Simulation summary

[GGA-PBEsol] moganite (SiO2) (C2/c, no. 15): cell length a = 13.90 Å, lattice constant b = 4.929 Å, unit cell dimension c = 8.795 Å, density = 2.552 g/cm³, nearest-neighbor distance averaged over all atoms = 1.620 Å, angle β between the conventional lattice vectors a and c = 128.9 degrees [experiment: SiO2 (hexagonal quartz-like): density 2.65 g/cm³]
[MACE-MPA-0+D3(BJ) (machine-learned potential)] In6P3SbAs2 (P31m, no. 157): V/N = 28 Å³ per atom
[optB88-vdW] MgHg3ZnTe5 (Imm2, no. 44), (100) surface, t_film = 6.8 Å: theoretical minimum direct band gap = 1.264 eV
[GGA-PBEsol] rutile RuO2, O-site Cl, doped with 25% chlorine (remark: doubtful: the average over energy may be far from the value at the Fermi level itself, and can even change the other way): electronic DOS in a window of about ±0.4 eV centered on the Fermi energy = 0.544 states/eV per atom
[r2SCAN meta-GGA] CdZn2O3 (P63mc), N substituting for O (next to 3 Cd and 1 Zn), 1 in 18: theoretical E_LUMO − E_HOMO = 0.000 eV
[r2SCAN meta-GGA] TiVO4 (Cmmm, no. 65), (010) surface, t_film = 6.4 Å: maximum atom-resolved spin moment = 0.779 μ_B
[GGA-PBEsol] Ru3RhAl4 (Im-3m): electronic DOS in a window of about ±0.4 eV centered on the Fermi energy = 0.660 states/eV per atom, G_VRH = 114.5 GPa, aggregate Young's modulus Y (VRH) = 292.2 GPa, highest zone-center phonon frequency of the computed cell = 363.1 cm^-1, ΔH_mix relative to RhAl (Pm-3m) and RuAl (Pm-3m) = -15.69 meV per atom, Poisson's ratio (Hill) = 0.277
[HSE06@PBE] GeSiO4 (Cmmm), (010) surface, 6.1 Å film: ionisation energy = 9.3 eV
[GGA-PBEsol] Ca4Sb2Se (P-6m2, no. 187), (11-20) surface, t_film = 12.4 Å: ionisation energy = 3.7 eV
[PET-OMat-S (machine-learned potential)] Sn2Ge3Si3 (R3m, no. 160): G_VRH = 35.98 GPa, aggregate Young's modulus Y (VRH) = 89.06 GPa, stiffness matrix element C11 = 107.4 GPa, stiffness matrix element C12 = 31.87 GPa, stiffness matrix element C13 = 27.84 GPa, stiffness matrix element C33 = 120.0 GPa
[MEAM (force field)] PdNi (C2/m, no. 12): V/N = 13 Å³ per atom
[GGA-PBEsol] MnP-type PtGe (remark: doubtful: it includes the strain energy of another functional's geometry): E_form = -0.5 eV per atom [experiment: formation enthalpy -90.79 kJ/mol, or -0.4705 eV/atom (direct synthesis calorimetry)]
[PET-OMat-S (machine-learned potential)] CoPd (P-3m1, no. 164): V/N = 13 Å³ per atom
[GGA-PBEsol] 1T-PtSe2, neutral Se vacancy defect, simulation box of 27 atoms: electronic DOS in a window of about ±0.4 eV centered on the Fermi energy = 0.335 states/eV per atom
[GGA-PBE] wurtzite InSb (P63mc, no. 186), (10-10) surface, t_film = 12.1 Å: ionisation energy = 4.5 eV [experiment: InSb (F-43m): ionisation energy 4.77 eV (photothreshold)]
[GGA-PBEsol] TiW3Al2C2 (P3m1, no. 156): electronic DOS in a window of about ±0.2 eV centered on the Fermi energy = 0.406 states/eV per atom, G_VRH = 122.3 GPa, aggregate Young's modulus Y (VRH) = 304.8 GPa, stiffness matrix element C11 = 332.9 GPa, stiffness matrix element C12 = 82.08 GPa, stiffness matrix element C13 = 159.8 GPa